Computed values

PBE+D3 gives δ-AlO(OH) (Pmn2<sub>1</sub>) a cell volume per atom of 7.1 Å^3/atom. In the lab, AlO(OH) (Pmn21) shows a volume of 7.05 Å³/atom (diffraction). PET-OMATPES (a learned potential that was trained on r2SCAN), at its own relaxed structure and not DFT's predicts that alpha-ZrSi (Pnma) has a cell volume per atom of 17.7 Å^3/atom. In experiments on it, the volume is 17.41 Å³/atom (diffraction). OFR2 gives hexagonal close-packed Tm (remark: 4f moments left out) a m<sub>spin</sub>(Tm) of 0.00 μB. Experiment gives it an ordered moment of 7 μB (hexagonal, for Tm, neutron diffraction). PET-OMATPES (a learned potential that was trained on r2SCAN), at its own relaxed structure and not DFT's gives CoGa3 (P42/mnm) a cell volume per atom of 15.3 Å^3/atom. As measured, CoGa3 (P42/mnm) has a volume of 15.33 Å³/atom (diffraction). HSE06+D3 predicts that MnP-type PdGe (Pnma) has a formation energy per atom of -0.59 eV/atom. LDA predicts that NdScO3 (Pnma) has a static k value of 23.5. Experiment gives NdScO3 (Pnma) a static permittivity of 24.6 (capacitance at room temperature). PBE predicts that huntite-type GdFe<sub>3</sub>(BO<sub>3</sub>)<sub>4</sub> (remark: in its own antiferromagnetic order) has a net magnetic moment μ of 0.00 μB/atom. r2SCAN+D3 predicts that tetragonal CsO2 (I4/mmm) has a m<sub>spin</sub>(O) of 0.31 μB. BLYP gives spinel MnCr<sub>2</sub>S<sub>4</sub> (Fd-3m) a lattice parameter a of 10.236 angstrom. Measurements on it find a = 10.11 Å (spinel). PBEsol predicts that Cs2ZnGe3S8 (P21/c) (remark: it relaxed far from the starting structure) has a cell volume per atom of 27.7 Å^3/atom. Experimentally, it has a volume of 27.55 Å³/atom (293 K, diffraction). HSEsol predicts that CsTbCdSe<sub>3</sub> (Cmcm) has a lattice parameter a of 4.236 angstrom, a lattice parameter b of 15.891 angstrom and a length of lattice vector c of 11.026 angstrom. Experimentally, CsTbCdSe3 (Cmcm) has a = 4.261, b = 15.832, c = 11.11 Å (153 K, diffraction, on the paper's own axes). optB86b-vdW predicts that α-Cd<sub>3</sub>As<sub>2</sub> (I4<sub>1</sub>/acd) has a cell volume per atom of 25.9 Å^3/atom. In experiments on it, the volume is 25.36 Å³/atom (100 K, diffraction).